First-principles data

[r2SCAN+rVV10] 1T-platinum(IV) selenide (P-3m1), -1.2% (0001) biaxial strain (remark: doubtful: it relaxed to a cell whose proportions differ from the given one's by over 8%): energy relative to the unstrained cell = 2.927 meV/atom, mean in-plane stress, positive in tension = -1.893 GPa
[HSE06@PBE] NaZnAs (P4/nmm), +1.5% (001) biaxial strain: calculated smallest direct gap = 1.171 eV
[PBE+U] Gd5Pd2In4 (Pbam): largest spin moment on one atom = 7.080 μB
[DFT-PBE] Pt2LaZn (P4/mmm): energy of formation = -0.7 eV per atom
[HSE06@PBE] SnSiS2Se2, two-dimensional crystal, +3% in-plane biaxial strain: calculated smallest direct gap = 1.358 eV
[MACE-MPA-0+D3(BJ) (machine-learned potential)] Bi3Sb5 (R3m) (remark: without LO-TO splitting): top optical phonon = 133 cm⁻¹
[DFT-PBEsol] tetragonal CrB (I41/amd): lattice constant a = 2.893 Å, lattice constant c = 15.54 Å, density = 6.415 g/cm³, mean distance to the nearest neighbour = 1.953 Å, shortest distance from B to its first shell of neighbours = 1.769 Å, longest distance from B to its first shell of neighbours = 1.769 Å [experimental value: a = 2.94, c = 15.72 Å (MoB type (low-temperature modification)), density 6200 kg/m³ (tetragonal)]
[DFT (LDA)] tetragonal SrHfO3 (I4/mcm), -2.25% biaxial strain in the (001) plane, other dimensions held: calculated smallest direct gap = 4.181 eV [experimental value: SrHfO3 (Pnma): band gap 6.1 eV (film, spectroscopic ellipsometry)]
[DFT-HSE06] PbAl2TiO6 (P-3m1): largest spin moment on one atom = 0.227 μB
[MACE-MPA-0 (machine-learned potential)] Mn3FeSi4 (R3), +4.5% shear strain between [1-100] and [0001]: energy relative to the unstrained cell = 8.985 meV/atom, shear stress = 5.515 GPa
[DFT-r2SCAN] Ga3P2As (I-4m2): shear modulus (Hill average) = 51.27 GPa, Young's modulus (Hill average) = 127.7 GPa, elastic constant C11 = 167.4 GPa, elastic constant C12 = 26.82 GPa, elastic constant C13 = 57.86 GPa
[SCAN] Ba2ZrNbO6 (Fm-3m): energy of formation = -3.4 eV per atom
[PET-MAD-S 1.6 (machine-learned potential)] titania (P3221), under uniaxial strain of +1.6% in the [1-100] direction, other dimensions fixed: energy relative to the unstrained cell = 1.462 meV/atom, uniaxial stress, positive in tension = 1.494 GPa
[DFT (LDA)] molybdenum(IV) sulfide (Pa-3), at 1.5 GPa: density of states within about 0.4 eV of the Fermi level = 1.008 states/eV per atom, spin polarisation near the Fermi level = 1.27 %, largest spin moment on one atom = 0.523 μB
[rev-vdW-DF2] ordered W0.25Mo0.75Te2 (Imm2), uniaxial strain ε = +1% along [001]: longest distance from Mo to its first shell of neighbours = 2.742 Å, mean transverse strain = -0.221 %
[PBE0] ordered In0.5Al0.5Sb (P-4m2), uniaxial strain ε = +1.6% along [001]: calculated band gap = 1.9 eV
[GFN1-xTB (tight binding)] Sn5Ge11 (Pmm2), -0.75% biaxial strain in the (010) plane: energy relative to the unstrained cell = 0.886 meV/atom, mean in-plane stress, positive in tension = -0.749 GPa
[optB86b-vdW] TaPtS4 (P2/m): density of states within about 0.2 eV of the Fermi level = 0.553 states/eV per atom
[PET-OMat-S (machine-learned potential)] GaAl2 (P-3m1): volume = 17 Å³ per atom
[DFT-r2SCAN] ordered ReS1.5Se0.5 (P3m1) (remark: doubtful: it includes the strain energy of another functional's geometry): energy of formation = -0.3 eV per atom
[DFT (LDA)] CdMg5O6 (Cm): mean distance from the Mg site to its 4 nearest neighbours = 1.968 Å
[DFT-PBE] Hf2CSi (R-3m): volume = 16 Å³ per atom
[DFT (LDA)] Sn2SH2 (C2/m) (remark: doubtful): calculated smallest direct gap = 0.857 eV
[BLYP] NbPO5 (P4/nmm) (remark: doubtful: it includes the strain energy of another functional's geometry): energy of formation = -2.5 eV per atom
[DFT-r2SCAN] VSn2S2Se4 (C2/m): net moment = 0.1 μB per atom
[r2SCAN+rVV10] CdSnO2 (P4mm): calculated smallest direct gap = 1.252 eV
[SevenNet-l3i5+D3(BJ) (machine-learned potential)] indium sesquioxide (R3m) (remark: without LO-TO splitting): top optical phonon = 580 cm⁻¹ [experimental value: In2O3 (Ia-3): highest zone-centre phonon 636 cm⁻¹ (at 10 K, by Raman spectroscopy, on a single crystal)]
[DFT-PBEsol] RuCoAl2 (P4/mmm): volume = 12 Å³ per atom
[DFT-PBEsol] In2AlN2Sb (Imm2): energy of formation = -0.1 eV per atom
[MACE-MPA-0 (machine-learned potential)] InAl3P2As2 (Pmm2), uniaxial strain ε = -0.8% along [100]: volume = 23 Å³ per atom
[DFT-PBE] tantalum digermanide (I4/mmm), at 9 GPa: volume = 17 Å³ per atom [experimental value: TaGe2 (P6222) at ambient pressure: volume 15.79 Å³/atom (diffraction)]
[DFT-r2SCAN] In3Ga3PAs5 (Pmm2): lattice constant a = 4.135 Å, lattice constant b = 12.38 Å, lattice constant c = 5.876 Å, density = 5.296 g/cm³, mean distance to the nearest neighbour = 2.488 Å, shortest distance from Ga to its first shell of neighbours = 2.398 Å